Calculated properties

[PBEsol+D3(BJ)] rhombohedral Al2NP(11-20) [R3m], 3.4 Å thin film: IP = 5.9 eV
[PW91] ScSbSeTe2, freestanding sheet (remark: doubtful): IP = 5.8 eV
[optB88-vdW] orthorhombic cesium lead bromide(010) [Pnma], 9.1 Å thin film: IP = 5.8 eV; vs experimental value: CsPbBr3 (Pnma): ionisation energy 5.8 eV (film)
[HSE06@PBE] HfSiO4 [Cmmm], (010) surface, 6.6 Å film: IP = 8.6 eV